Simulation summary

At the a study of an altermagnet's splitting in HSE06 (with r2SCAN+U's k-mesh correction) level, VMnKF₆ [Imma, orthorhombic] shows a mean altermagnetic splitting in HSE06 of 0.064 eV. At the DFT (r2SCAN) level, Sn₃ZnYb₃Li₂ [P6̄m2, hexagonal] shows a density of 7.56 g/cm³, a cohesive energy of 2.89 eV/atom and a states at Fermi level of 0.637 per eV per atom. According to hybrid DFT (HSE06), Be₂KF₅ [I4̄2m, tetragonal] has a calculated band gap of 9.37 eV. According to r2SCAN+U, Fe₂NaO₃ [C2, monoclinic] has a volume of 10.6 Å³ per atom. Experiment gives Fe2NaO3 (P-3m1) a volume of 10.42 Å³/atom (diffraction).